Calculated properties

With SevenNet-0 (machine-learned potential), we obtain for hexagonal HfS [P6_3/mmc, #194] a volume of 17.0 Å³ per atom.
With HSE06, we obtain for monoclinic Sr2InTaO6 [C2/m, #12] a volume of 13.4 Å³ per atom. When it is measured, the volume is 13.61 Å³/atom (diffraction).
With r²SCAN, we obtain for orthorhombic TaAu [Cmme, #67] (at 20 GPa) a volume of 16.1 Å³ per atom.
With optB88-vdW, we obtain for hexagonal TaNbCN [P-6m2, #187] a volume of 11.3 Å³ per atom.
Calculations on ZnAu2Sn [Fm-3m] with HISS+SOC yield a calculated band gap of 0.00 eV.
Calculations on MgCdZn2S4 [Amm2] with MACE-MPA-0 (machine-learned potential) (remark: without LO-TO splitting) yield a highest zone-center phonon of 315 cm⁻¹.
Calculations on orthorhombic AgHg2BSe2S2 [Pmn2_1, #31] with HSE06 yield a formation energy of -0.27 eV per atom.
Calculations on monoclinic KRbNa2ZrS3Se [Cm, #8] with r²SCAN yield a highest zone-centre vibration of the computed cell of 383.3 cm⁻¹.